Calculated properties

[DFT (r2SCAN)] Gd5Si2BO13 in Pm, No. 6: volume = 12.2 Å³/atom
[DFT (PBEsol)] HfTaN in P4/nmm, No. 129: volume = 13.8 Å³/atom
[DFT (r2SCAN)] ThCu6 in Pnma, No. 62: volume = 14.6 Å³/atom [experiment: volume = 14.87 Å³/atom (diffraction)]
[hybrid DFT (HSE06)] Na8Tl7Ni8InF48 in P312: volume = 14.2 Å³/atom